Simulation summary

Calculations on Bi₂SbS₄ (Imma) with r2SCAN yield a DOS within ~0.4 eV of E_F of 0.320 states/eV per atom.
Calculations on C₄H₈CuN₂O₄ (P2₁/c) (at a pressure of 2 GPa) with rVV10 (remark: doubtful) yield a conduction-band effective mass of 3.84 m_0.
With HSE06, we obtain for TiTa₃Si₂C₆ (P3m1) (remark: doubtful: it includes the strain energy of another functional's geometry) a heat of formation of -0.07 eV/atom.
With GW (G₀W₀@PBEsol), we obtain for 4H-GeC ([0001] axis strained uniaxially by -1.5%) a calculated minimum vertical band gap of 3.996 eV.
Calculations on Cd₂Ga₂O₅ (R3m) with r2SCAN yield a V/N of 12.7 Å³ per atom.
With HSE06, we obtain for LaFe₂Sn (P6₃/mmc) (keeping the LaFe₂Ge lattice) a DOS within ~0.2 eV of E_F of 0.594 states/eV per atom, a spin polarization near E_F of -45.17 % and a maximum local spin moment of 2.469 μ_B.
With rVV10, we obtain for CTe₂ (Pbcn) a heat of formation of 1.09 eV/atom.
Calculations on chalcopyrite AgAlS2 (I-42d) with DD-RSH-CAM yield a calculated minimum vertical band gap of 3.699 eV. In the lab, AgAlS2 (I-42d) shows a band gap of 3.13 eV (single crystal, room-temperature gap).
With PBEsol, we obtain for MnFeF₆ (R3̄) (keeping the MnNiF₆ lattice) a C13 of 36.26 GPa, a C33 of 112.5 GPa, a C44 of 61.45 GPa, a maximum local spin moment of 3.635 μ_B, a VRH Poisson's ratio of 0.107 and a speed of sound (longitudinal, polycrystalline) of 4.620 km s⁻¹.
With PBEsol, we obtain for YbMn2Ge2 (I4/mmm) (-0.8% biaxial strain in the (001) plane) (remark: not the ground state; 4f moments left out) a total magnetic moment per atom of 0.78 Bohr magnetons per atom.
Calculations on BaSiF6 (R-3) with PBEsol (remark: without LO-TO splitting) yield a highest-frequency Γ mode without LO–TO splitting of 726 1/cm.
With PET-OMat-S+D3(BJ) (machine-learned potential), we obtain for AsSeBr (P3m1) a C11 of 63.60 GPa, a C12 of 19.19 GPa, a C13 of -0.34 GPa, a C33 of 3.73 GPa and a C44 of -0.62 GPa.
Calculations on NaOH (R3m) with SevenNet-l3i5 (machine-learned potential) (remark: doubtful: the cell is unstable against strain in DFT) yield a C11 of 40.10 GPa, a C12 of 51.05 GPa, a C13 of 15.48 GPa, a C33 of 44.53 GPa and a C44 of 21.88 GPa.
With r2SCAN, we obtain for NaSr₂Fe₂N₃ (C2/c) a total magnetic moment per atom of 0.00 Bohr magnetons per atom.
Calculations on cubic CaSiO3 perovskite (Pm-3m) (at 3 GPa) with DD-r2SCANH yield a calculated band gap of 7.55 eV.
Calculations on LiSr₂AuO₄ (P4/mmm) ((001) plane strained biaxially by +2%, remaining dimensions unchanged) with PBEsol yield a hole effective mass (harmonic mean over directions) of 1.308 m_0, an E_strained − E_unstrained of 9.462 meV per atom and an average in-plane stress (tensile positive) of 5.399 GPa.
With r2SCAN, we obtain for Hf₃ZrN₂Te₂ (P3m1) a DOS within ~0.2 eV of E_F of 0.387 states/eV per atom, a shear modulus (VRH average) of 79.95 GPa, a VRH Young's modulus of 203.4 GPa, a C11 of 238.0 GPa, a C12 of 91.25 GPa and a C13 of 101.6 GPa.
Calculations on Hf₂SnS₅Te (P3m1) (biaxially strained by +4.5% in the (0001) plane) with r2SCAN+D3(BJ) yield an E_strained − E_unstrained of 42.00 meV per atom and an average in-plane stress (tensile positive) of 5.941 GPa.
With r2SCAN, we obtain for UCo₂Si₂ (Fmmm) (biaxially strained by +3% in the (001) plane) (remark: doubtful) a V/N of 15.3 Å³ per atom.
With HSE06, we obtain for GaBr₂I (P6₃/mmc) a heat of formation of -0.38 eV/atom.
Calculations on TiS3 (P21/m) with r2SCAN+D3(BJ) yield a V/N of 18.4 Å³ per atom. Experiment gives it a volume of 18.12 Å³/atom (293 K, diffraction).
With r2SCAN, we obtain for TiWPt2Al4 (Pmm2) a DOS within ~0.2 eV of E_F of 0.463 states/eV per atom.
Calculations on TaMo₃ (Immm) with r2SCAN yield a longest center-to-vertex distance in the Ta coordination polyhedron of 2.789 angstrom.
With mBEEF, we obtain for CaMgCo₂Si₂ (P3̄m1) a DOS within ~0.2 eV of E_F of 0.397 states/eV per atom, a spin polarization near E_F of 2.44 % and a maximum local spin moment of 0.687 μ_B.
With r2SCAN, we obtain for Sr₂Al₂Se₅ (Ima2) a V/N of 26.5 Å³ per atom.
Calculations on Mg₂AgAlS₄ (Ama2) with LDA yield a conduction-band effective mass of 0.22 m_0.
Calculations on Na₄Y₂ScInS₈ (C2/m) (biaxially strained by +3% in the (100) plane) with Hartree-Fock yield a calculated band gap of 8.54 eV.
With LDA, we obtain for TaHg5 (P4/mmm) a DOS within ~0.2 eV of E_F of 0.616 states/eV per atom.
With GW (G₀W₀@HSE06), we obtain for Cu2In2Te3S (C2) (+0.8% uniaxial strain along [001]) a calculated minimum vertical band gap of 0.975 eV.
With r2SCAN, we obtain for CaPbTi₂O₆ (Amm2) (remark: doubtful) a hole effective mass (harmonic mean over directions) of 1.574 m_0.
Calculations on Mo₂CrRhN (P4/mmm) with HSE06 (remark: doubtful) yield a total magnetic moment per atom of 0.17 Bohr magnetons per atom.
Calculations on Cd₄SnO₅ (I4) with PBEsol (remark: doubtful) yield a hole effective mass (harmonic mean over directions) of 1.151 m_0.